First-principles data

With PET-OMAD-S (machine-learned potential), we obtain for Ge-I an atomic volume of 22.8 Å3/atom. Measurements on it find a volume of 22.63 Å³/atom (298 K, diffraction).
With SevenNet-l3i5 (machine-learned potential), we obtain for K<sub>2</sub>NaLiTa<sub>4</sub>O<sub>12</sub> (Amm2) an atomic volume of 12.9 Å3/atom.